Within DFT (r2SCAN), silver scandium tungsten nitride (AgSc16W15N48) [P1, No. 1] (remark: the magnetic order is undecided) is found to have a total magnetic moment per atom of 0.01 μ_B/atom.
InSbTe3 [P21/m] was studied in r²SCAN+rVV10, where its modulus of elasticity in shear equals 14 GPa and its elastic modulus equals 37 GPa.
Within DFT (r2SCAN), Li6Er(BO3)3 [P21/c] is found to have an average volume per atom of 9.7 Å³/atom.
The (1 0 2) face of hafnium zirconium nitride (Hf3ZrN2) [Pm, No. 6] was studied in DFT (r2SCAN), where its γ_surf equals 2.02 J/m^2.
SnSrGeO5 [C2/c, No. 15] was studied in r²SCAN+rVV10, where its theoretical density equals 5.57 g/cm³, its decomposition energy (negative if stable) equals -24 meV atom⁻¹ and its cohesive energy (E_coh) equals 5.33 eV atom⁻¹.
the Sc-Ni-In compound ScNi2In2 [P-3m1, No. 164] (pH: 7) was studied in a Pourbaix diagram (r²SCAN, with tabulated energies of ions and oxides), where its Gibbs free energy relative to the stable Pourbaix phases at 1.23 V and pH 7 equals 4.22 eV atom⁻¹, its atomic fraction lost to dissolution or gas evolution at pH 7 and 1.23 V (excluding O and H) equals 40 % and its Pilling–Bedworth ratio for the O-containing solids formed at pH 7 and 1.23 V equals 1.8.
The Zn_i defect in PZT 50/50 [P4mm, No. 99] was studied in DFT (r2SCAN), where its relaxation volume of one Zn interstitial equals 11.3 Å³ and its total magnetic moment of the cell with one extra Zn atom relative to the pristine cell equals 1.9 Bohr magnetons.
Within PET-OMATPES, in a cluster expansion on structures that the potential relaxed and DFT didn't, the Sc-Ga compound Sc3Ga [P63/mmc, No. 194] is found to have a disordering temperature T_dis (MLIP-CE) of 2640 K, an onset temperature of the fully disordered phase (ML-potential cluster expansion) of 2860 K, an antisite fraction at 1000 K from an MLIP-based cluster expansion of 0.0 % and an E_ord (MLIP-CE) of 144 meV atom⁻¹.